Computed values

crystal  symmetry  case  theory  result  lab value
Ti2AlN  P63/mmc  -  r2SCAN meta-GGA  product of λ and the phonons' mean square energy in r2SCAN, with any correction for spin-orbit coupling 496 meV²; logarithmic mean energy of the phonons that couple in r2SCAN, with any correction for spin-orbit coupling 36.1 meV  -
TaRhGa  P-62m  -  r2SCAN meta-GGA  volume 15.2 Å³ per atom  -
ordered AlSb0.5As0.5  P-4m2, No. 115  (113) face  r2SCAN meta-GGA  surface energy 0.80 J/m²  -
Sn5SbTe4  R-3m, No. 166  (0001) face  r²SCAN+rVV10  surface energy 0.42 J/m²  -
La2Rh5Cu5  Pmmm  -  r2SCAN meta-GGA  bulk modulus 151 GPa  -
WSi  P4/nmm  -  r²SCAN, from the optical spectrum  plasma energy of the free electrons 3.46 eV  -
PdNb3  Cmmm, No. 65  -  DFT (PBEsol)  density 9.59 g/cm³; energy above competing phases 16 meV/atom; states at Fermi level 0.81 per eV per atom  -
BaAg4Ge2  Cmmm  -  r2SCAN meta-GGA  formation energy -0.22 eV per atom  -
LiBi  P4/mmm  -  r²SCAN+rVV10  formation energy -0.41 eV per atom  -
Co12Na2Si7  P-6, No. 174  -  r2SCAN meta-GGA  bulk modulus 154 GPa  -
SnAlLiS4  Imma, No. 74  -  a learned potential, harmonic, on a structure that the potential relaxed and DFT didn't  lowest optical phonon at Γ (negative if imaginary) by a learned potential 76 cm⁻¹; highest phonon at Γ without the LO shift by a learned potential 434 cm⁻¹; lowest phonon among the waves that double the cell (negative if imaginary) by a learned potential 51 cm⁻¹; most imaginary phonon (negative, or 0 if there is none) by a learned potential 0 cm⁻¹; top of the phonon spectrum by a learned potential 470 cm⁻¹; mean phonon frequency by a learned potential 264 cm⁻¹  -
Cu2MgSiS4  Pmn21  -  HSE06 hybrid DFT  computed least direct gap 3.06 eV; density 3.37 g/cm³; energy above competing phases -26 meV/atom  band gap 3.2 eV (powder, UV/Vis/NIR diffuse reflectance), density 3.392 g/cm³ (orthorhombic, from X-ray cell)
TaLi6KO6  R-3m, No. 166  -  HSE06, of the electrons alone, at long wavelengths  birefringence 0.027; refractive index 1.757  -
GdSF  P4/nmm  wavelength: 248  HSE06 hybrid DFT  refractive index at 248 nm on HSE06's bands 3.00; birefringence at 248 nm on HSE06's bands 0.372  -
cubic Si3N4  -  -  r2SCAN meta-GGA  bulk modulus 322 GPa  bulk modulus 290 GPa (cubic spinel (gamma), powder)
Sc2O  I4_1/amd, No. 141  (101) face  r2SCAN meta-GGA  surface energy 1.49 J/m²  -
Tl2Sb3Te6  R-3m, No. 166  -  r²SCAN+rVV10  shear modulus 9 GPa; Young's modulus 26 GPa  -
Ta5As4  I4/m, No. 87  -  r2SCAN meta-GGA  net magnetic moment 0.00 μB per atom  -
InGeTe  R-3m, No. 166  (0001) face  r2SCAN meta-GGA  ionization potential 5.32 eV  -
SrCuTe2O6  C2/c, No. 15  -  r²SCAN+U  largest atomic moment 0.68 μB; magnetisation 0.00 T; lead of parallel spins over the best other order -3 meV per magnetic atom  -
C14 Fe2Hf  -  -  DFT (PBEsol)  mean spin polarisation of a current that phonons alone scatter 21 %; largest spin polarisation along any direction of a current that phonons alone scatter 30 %; size of the mean spin polarisation of a current that phonons alone scatter 21 %; phonon-limited resistivity at 300 K along the best direction 39.49 μΩ cm  -
coesite (SiO2)  -  -  r²SCAN, Reuss's bound at 300 K  Reuss bulk modulus at 300 K by r2SCAN 103.5 GPa  bulk modulus 91.35 GPa (coesite, 298 K)
SrGeTeO6  P312, No. 149  -  r2SCAN meta-GGA  highest vibration at Γ, without the longitudinal shift 715 cm⁻¹; strongest Raman line between 120 and 400 cm⁻¹ 234 cm⁻¹; scattering efficiency of the strongest Raman line between 120 and 400 cm⁻¹ 17.7 10⁻⁹ per cm and steradian; share of the strongest Raman line between 120 and 400 cm⁻¹ in the spectrum's area 5 %; scattering efficiency of all the Raman lines between 120 and 400 cm⁻¹, longitudinal ones aside 28.3 10⁻⁹ per cm and steradian  -
Ga2BaSe4  Cccm, No. 66  -  r²SCAN+rVV10  formation energy -1.27 eV per atom  -